Computed values

| formula | symmetry | system | method | remark | net magnetic moment μ [μ_B/atom] | lab value |
|---|---|---|---|---|---|---|
| MnPbI4 | R-3m | (0001) plane strained biaxially by +1% | LDA+U | - | 0.83 | - |
| Ni2Fe3 | P4/mmm | (100) plane strained biaxially by -0.75% | PBE | - | 1.79 | unstrained Fe0.6Ni0.4 (alloy, Fm-3m): saturation moment per atom 1.8 μB (experimental value quoted from Swartzendruber et al.) |
| CrLuO3 | Pnma | at p = 3 GPa | PBE0 | not the ground state | 0.60 | - |
| CuCoLaSi2 | I-4m2 | - | PBE | - | 0.14 | - |
| ZrRu2PbO6 | P4/mmm | - | r2SCAN | - | 0.20 | - |
| Ni4Co2FeMn | C2/m | under uniaxial strain of -3.6% in the [001] direction, other dimensions fixed | PBEsol | - | 1.24 | - |
| MnS2 | R-3m | - | r²SCAN+rVV10 | - | 1.00 | - |
| D03 Fe3Si | - | - | PBEsol | - | 1.22 | saturation moment per atom 1.15 μB (D0_3, polycrystal, 300 K, MPMS magnetometry) |